First-principles data

formula; symmetry; case; observed; method; remark; result
intermetallic ZrNi₄Ir; F4̄3m; -; -; DFT (r2SCAN); -; energy of formation -0.39 eV/atom
Hf6ZrTi; P-6m2; (0001) surface; -; DFT (r2SCAN); on the Hf3Ti side of (0001), O next to Hf and Ti, H to Hf; energy of H2O's fragments side by side in r2SCAN -3.76 eV
Cu₂GeSeS₂ (010) surface; Cc; -; -; DFT (r2SCAN); -; surface energy 0.47 J/m2
As₂TeSe₂; P2₁/c; -; As2TeSe2 (amorphous): optical gap 1.01 eV (optical absorption edge); DD-RSH-CAM with spin-orbit coupling; -; calculated band gap 1.98 eV
intermetallic EuAuHg₂ (010) surface; Cmcm; -; -; DFT (r2SCAN); -; surface energy 0.45 J/m2
FeCo₂B (iron cobalt boride); Pnma; (110) surface; -; RPBE; -; "adsorption energy of H by RPBE -0.57 eV; adsorption energy of S by RPBE -1.84 eV; adsorption energy of H less that of S by RPBE 1.27 eV"
AgZn₂AlSe₄ (silver zinc aluminum selenide); I4̄2m; (001) surface; -; r²SCAN+rVV10; -; surface energy 0.59 J/m2
MgBe₇Sn₈Sb₁₆ (magnesium beryllium tin antimonide); I4̄; -; -; HSEsol; -; calculated band gap 0.59 eV
Zr4ZnO2; Cmcm; -; -; DFT (r2SCAN); -; energy of formation -1.70 eV/atom
intermetallic YZrRu₂ (103) surface; P4/mmm; -; -; r²SCAN+rVV10; -; work function 3.54 eV
Zn₃BeS₄ (zinc beryllium sulfide); I4̄2m; -; -; a hybrid's calculation of manganese's light (HSE06 ΔSCF on r²SCAN+U's structure, scaled to measurement); -; energy of Mn²⁺'s emission 2.048 eV
Ta₅NbC₄ (tantalum niobium carbide); C2/m; -; -; DFT-PBEsol; -; energy of formation -0.61 eV/atom
ZrNbB₂ (zirconium niobium boride); Amm2; -; -; DFT (r2SCAN); -; "density 6.86 g/cm³; energy above competing phases 46 meV/atom; cohesive energy 6.91 eV/atom; states at Fermi level 0.35 per eV per atom"
Ni₃Bi₂Se₂ (nickel bismuth selenide); R3̄m; -; -; r²SCAN+rVV10; -; calculated band gap 0.00 eV
vysotskite (PdS); P42/m; neutral S vacancy; -; DFT (r2SCAN); -; change of the net moment by a vacancy 0.00 μB
FeGaO₃ (iron gallium oxide); R3̄; -; -; hybrid DFT (HSE06); -; volume 9.9 Å³/atom
Ruddlesden-Popper Ba₂ZrO₄ (001) surface; -; -; -; band alignment in G0W0 (on r²SCAN's bands); -; electron affinity by G0W0 at the most stable face -0.06 eV
La2Ni2I; P63/mmc; -; -; r²SCAN+rVV10; -; volume 25.7 Å³/atom
NbCoSi (niobium cobalt silicide); Pnma; (112) surface, no spin; -; DFT (r2SCAN); -; surface energy 2.70 J/m2
La₃U₂O₁₀ (lanthanum uranium oxide); C2/m; -; -; hybrid DFT (HSE06); the magnetic order is undecided; net moment 0.07 μB/atom
CsDy₂Ag₃Te₅ (cesium dysprosium silver telluride); Cmcm; -; -; r²SCAN+rVV10; -; bulk modulus 39 GPa
Sr3Ga2As4; C2/c; temperature: 300, doping: 20; -; r²SCAN's bands with HSE06's correction to the gap (with spin-orbit coupling); -; calculated band gap with spin-orbit coupling, negative for an overlap 1.33 eV
Zr₈N₅ (zirconium nitride); C2/m; neutral N monovacancy; -; DFT (r2SCAN); -; change of the net moment by a vacancy 0.00 μB
intermetallic Mg₄Rh₅In; P4/mmm; -; -; DFT (r2SCAN); -; energy of the cheapest swap of two unlike atoms -0.47 eV